## Ir₂PtCoGe₂Si₆ (Pm)
DFT (r2SCAN) results
mean distance from Co to its 8 nearest neighbours: 2.350 Å
mean distance from Pt to its 8 nearest neighbours: 2.513 Å

## AlCo₃Nb₂ (P6₃/mmc), (101̄0)-oriented surface, 8.4 Å thick film
MACE-MPA-0 (machine-learned potential) results
surface energy: 2.48 J/m²

## Sc₄GeCBi (P2₁/m), Sb at the Bi position, site fraction 1/4
MACE-MPA-0 (machine-learned potential) results
substitution energy: -0.65 eV

## BiAgPd₆ (P4/mmm)
DFT (r2SCAN) results
lattice constant a: 5.645 Å
lattice constant c: 4.095 Å

## Zn₂Hg₂MgSe₅ (I4̄m2), (100)-oriented surface, 6.2 Å thick film
hybrid DFT (HSE06) results
ionization potential: 5.94 eV

## Ga₇LiNb₁₀ (Cm), dopants on mutually distant sites
DFT (PBEsol) results
density of states within about 0.4 eV of the Fermi level: 0.546 states/eV per atom

## gallium monoxide (Immm)
hybrid DFT (HSE06) results
computed widest gap near the Fermi level: 3.118 eV
computed gap between filled and empty levels: 3.118 eV

## GaInSr₂O₅ (Ima2)
DFT (PBEsol) results
remark: doubtful
hole mass (harmonic mean over directions): 0.708 m_e

## SC16 gallium(III) arsenide, (001)-oriented surface, 6.9 Å thick film
WC results
electron affinity: 3.86 eV
observed: GaAs (F-43m): electron affinity 4.07 eV (300 K)

## Pd12AlCd3 (Im-3m)
LAK results
remark: doubtful: it includes the strain energy of another functional's geometry
energy of mixing from Pd3Cd and Pd3Al in the Pm-3m structure: 9.203 meV/atom

## kesterite-type CZTSe, Co at the Cu position (site 1 of 2), site fraction 1/8
hybrid DFT (HSE06) results
remark: doubtful: the moment doesn't fit the electron count, so bands are partly filled on this k-mesh
computed widest gap near the Fermi level: 0.671 eV
computed gap between filled and empty levels: 0.000 eV
net spin moment of the cell: 2.75 μB
largest spin moment on one atom: 2.514 μB
observed: undoped Cu2ZnSnSe4 (I-4): band gap 1.0 eV

## FeLaSr₂O₆ (Fm3̄m)
DFT (r2SCAN) results
remark: not the ground state; doubtful: two programs disagree under PBEsol
elastic constant C44: -6.66 GPa

## InHf₂B₂ (Cmmm), (110)-oriented surface, 6.1 Å thick film
hybrid DFT (HSE06) results
computed band gap: 0.00 eV

## CsC₂N₅ (C2/c), Ge at the C position (3-fold site), dopant: Ge, 12.5%
DFT (r2SCAN) results
computed widest gap near the Fermi level: 2.780 eV
computed gap between filled and empty levels: 2.780 eV

## 4Hb-TaSe2 (P63/mmc), P substituting for Se (site 1 of 2), 1 in 24
rVV10 results
substitution energy: 0.63 eV

## Sn₂Sc₅Sb (I4/mcm), neutral Sc vacancy (11-fold site), 32-atom supercell
DFT (r2SCAN) results
remark: doubtful: the average over energy may be far from the value at the Fermi level itself, and can even change the other way
density of states within about 0.4 eV of the Fermi level: 1.003 states/eV per atom

## NbMo3 (Fm-3m), (110) surface, 11.2 Å film
HSE12s results
work function: 4.49 eV

## Al₂PdPtZr₂ (P6̄m2), Au at the Pd position, site fraction 1/6
DFT (PBEsol) results
remark: doubtful
substitution energy: 0.28 eV

## MnBiSe₃ (P2₁/m)
DFT (PBEsol) results
net moment: 0.59 μB per atom

## yttrium nickel borocarbide (I4/mmm)
DFT (LDA) results
computed band gap: 0.00 eV
observed: band gap 0 eV (a metal, no gap)

## IrY₆O₁₂ (R3̄), Lu at the Y position, site fraction 1/12
hybrid DFT (HSE06) results
computed widest gap near the Fermi level: 2.823 eV
computed gap between filled and empty levels: 2.184 eV
net spin moment of the cell: 6 μB
largest spin moment on one atom: 1.301 μB

## B1 hafnium monocarbide, Na at the Hf position, site fraction 1/16
HISS results
density of states within about 0.4 eV of the Fermi level: 0.189 states/eV per atom

## MoGeSi (P4/mmm), Mn substituting for Mo (next to 8 Ge and 2 Si), 1 in 8
DFT (PBEsol) results
density of states within about 0.4 eV of the Fermi level: 0.218 states/eV per atom
spin polarisation near the Fermi level: 8.42 %
net spin moment of the cell: 0.616 μB
largest spin moment on one atom: 0.707 μB

## scheelite lutetium orthovanadate, Ag at the vanadium position, site fraction 1/4
r2SCAN+rVV10 results
computed widest gap near the Fermi level: 1.066 eV
computed gap between filled and empty levels: 0.681 eV
observed: undoped LuVO4 (I41/amd): band gap 3.76 eV (optical absorption)

## Pd₂Ca₃As₄ (C2/m), (001)-oriented surface, 16.1 Å thick film
optB88-vdW results
remark: doubtful: it includes the strain energy of another functional's geometry
surface energy: 0.79 J/m²

## Ga₇Cu₂Sr₃ (C2/m), (100)-oriented surface, 13.7 Å thick film
r2SCAN+rVV10 results
remark: doubtful
density of states within about 0.2 eV of the Fermi level: 0.365 states/eV per atom

## CuNiScMg (F4̄3m), neutral Mg-on-Cu antisite, 32-atom simulation cell, with respect to the elemental phases
PET-OMat-S (machine-learned potential) results
defect formation energy: 0.78 eV

## SrCa2Ir (Cmcm), (001) surface, 18.4 Å film
mBEEF results
remark: doubtful: it includes the strain energy of another functional's geometry
surface energy: 0.45 J/m²

## VNbO₅ (Pnma), S at the O position (site 4 of 4), site fraction 1/20
r2SCAN+D3(BJ) results
substitution energy: 2.67 eV

## ZnHg₄SeTe₄ (I4̄), Ga at the Hg position, site fraction 1/12
DFT (PBEsol) results
substitution energy: 0.16 eV

## scandium sesquisulfide (R3̄), neutral Sc vacancy (site 3 of 3), 30-atom supercell
DFT (r2SCAN) results
remark: doubtful: the moment doesn't fit the electron count, so bands are partly filled on this k-mesh
computed widest gap near the Fermi level: 1.230 eV
computed gap between filled and empty levels: 0.000 eV
observed: undoped Sc2S3 (Fddd): band gap 2.78 eV

## SiC (P42/mnm)
DFT (r2SCAN) results
hole mass (harmonic mean over directions): 0.546 m_e
shear modulus (Hill average): 160.7 GPa
Young's modulus (Hill average): 385.3 GPa
elastic constant C11: 392.8 GPa
elastic constant C12: 125.7 GPa
elastic constant C13: 84.65 GPa
observed: SiC (α (mainly 6H), P63mc): shear modulus 183 GPa (ceramic, pressureless sintered with B, residual graphite, density 3.163 g/cm3, ultrasonic wave speeds); SiC (α, P63mc): hole mass 1 m_e (weighted average), Young's modulus 483 GPa (single crystal, whisker, vendor data)